Simulation summary

According to DFT-HSE06, Y2Co5P2 (P4/mmm, #123) (+3% biaxial strain in the (001) plane) has a mean density of states in a window of roughly ±0.2 eV centred on EF of 0.210 states/eV per atom, a spin polarisation in the vicinity of the Fermi level of 19.74 % and a highest spin magnetic moment among all atomic sites of 1.931 Bohr magnetons.
At the DFT-r2SCAN level, Ca3AlN3 (Cmcm, #63) (remark: doubtful: it includes the strain energy of another functional's geometry) shows a formation energy of -1.1 eV/atom.
As measured, MnGa4 (Im-3m) has an ordered moment of 0.8 μB (cubic PtHg4 type, for Mn, 1.5 K, neutron powder diffraction). According to DFT (LDA), MnGa4 (Im-3m, #229) has a mean density of states in a window of roughly ±0.4 eV centred on EF of 0.515 states/eV per atom and a highest spin magnetic moment among all atomic sites of 0.842 Bohr magnetons.
According to DFT-PBEsol, B2AsSb (R3m, #160) has an average electron effective mass of 0.31 m₀.
At the DFT-r2SCAN level, HfTi2Pt4Sb4 (Ama2) shows a formation energy of -0.9 eV/atom.
As measured, unstrained WO3 (P21/c) has a refractive index of 2.5 (single crystal, 298 K, mean of principal indices, modified Chaulnes method). According to DFT-HSE06, tungstia (WO3) (P6322, #182) (on the lattice of TeO3) has a photon energy at which the absorption coefficient reaches 10 μm⁻¹ of 3.282 eV, a reflectance (589 nm) of 23.51 %, a refractive index at 589 nm of 2.882, a k (589 nm) of 0.000, a refractive index at 193 nm of 1.602 and a k (193 nm) of 2.312.
According to MACE-MPA-0 (machine-learned potential), Hg2ZnTe3 (I4/mmm, #139) has a cell volume per atom of 28 Å3/atom.
According to MACE-MPA-0 (machine-learned potential), Cu2GaScS4 (I-4, #82) (remark: without LO-TO splitting) has a highest Γ-point phonon frequency of 333 1/cm.